First-principles data

## Na6SbBi (P-6m2)
HSEsol results
calculated direct band gap: 0.546 eV

## VMo3P4 (Pmm2), +1% uniaxial strain along [001]
PBE results
near-Fermi-level density of states (DOS, window half-width ≈ 0.2 eV): 0.568 states/eV per atom
strain energy per atom: 1.091 meV per atom
applied uniaxial stress (σ > 0 for tension): 2.441 GPa

## Ge2HfTiO6 (I4mm), at 6 GPa
PBE results
calculated energy band gap: 1.6 eV

## Cu6Al5 (C2/c), +3% biaxial strain in the (001) plane, other dimensions held
PBEsol results
average nearest-neighbor distance: 2.490 Å
distance from copper to the closest atom in its first coordination shell: 2.471 Å
longest Cu–neighbour distance in the first coordination sphere: 2.709 Å

## ferroelectric LiTaO3 (R3c)
GLLB-SC results
calculated energy band gap: 6.3 eV
experiment: band gap = 4.7 eV

## NiPt (I41/amd)
PBE results
volume per atom: 13 Å³ per atom

## La2NiAlO6 (P4/mmm)
PBEsol results
volume per atom: 11 Å³ per atom

## La2YAlO6 (P4/mmm)
PBE results
heat of formation: -3.1 eV atom⁻¹

## P5Br2 (R-3m)
PBE+D3(BJ) results
volume per atom: 19 Å³ per atom

## Ba3Ti2SnO9 (P4/mmm), at 8 GPa
r2SCAN results
remark: doubtful
m_h* (harmonic average over directions): 1.373 m_0

## CuGeSb2Se5 (P3m1)
rev-vdW-DF2 results
near-Fermi-level density of states (DOS, window half-width ≈ 0.2 eV): 0.451 states/eV per atom

## rocksalt GeS
LDA results
volume per atom: 19 Å³ per atom
experiment: GeS (Pnma): volume = 20.48 Å³/atom (diffraction)

## WP (I41md), +3% uniaxial strain along [100], other dimensions held
PBE results
near-Fermi-level density of states (DOS, window half-width ≈ 0.2 eV): 0.536 states/eV per atom
mean Fermi speed: 4.763 10⁵ m/s

## Tb4Fe3B6 (C2/m)
PBE results
heat of formation: -0.4 eV atom⁻¹

## Mn2Co4GaGe (R-3m)
PBE results
remark: doubtful: it includes the strain energy of another functional's geometry
heat of formation: -0.2 eV atom⁻¹

## Ag4AsH (R-3m)
PBEsol results
near-Fermi-level density of states (DOS, window half-width ≈ 0.2 eV): 0.343 states/eV per atom

## Fe2OS (R-3m)
PBEsol results
remark: not the ground state
heat of formation: -0.4 eV atom⁻¹

## CdI2-type MgI2 (P-3m1), +2.25% shear strain between [1-100] and [11-20]
HSE06@PBE results
calculated direct band gap: 4.714 eV

## HfAg5Sn2 (Pmm2)
MACE-MPA-0 (machine-learned potential) results
G_H: 16.00 GPa
E_Hill: 44.97 GPa
isotropic Poisson ratio (VRH): 0.406
aggregate compressional wave velocity V_P: 3.164 km/s
isotropic aggregate V_S: 1.260 km/s
θ_D^el: 157.4 K

## ScInGaAlS6 (R3), -1.5% biaxial strain in the (11-20) plane
PET-OMAD-S+D3(BJ) (machine-learned potential) results
strain energy per atom: 3.912 meV per atom
avg. in-plane stress (+ = tension): -2.224 GPa

## Li2AgIn (F-43m)
LDA results
bulk modulus B_0: 59 GPa

## GaNbTe2 (P-3m1)
PBE results
mass density: 6.885 g cm⁻³
average nearest-neighbor distance: 2.918 Å
lattice constant a: 3.716 Å
c: 8.427 Å
average distance from the Ga site to its 6 nearest neighbors: 3.204 Å

## MgCdZn2S4 (P3m1), +2% biaxial strain in the (0001) plane, other dimensions held
r2SCAN results
calculated energy band gap: 2.1 eV

## Ge2Bi2STe4 (R3m)
rev-vdW-DF2 results
effective mass of electrons: 0.20 m_0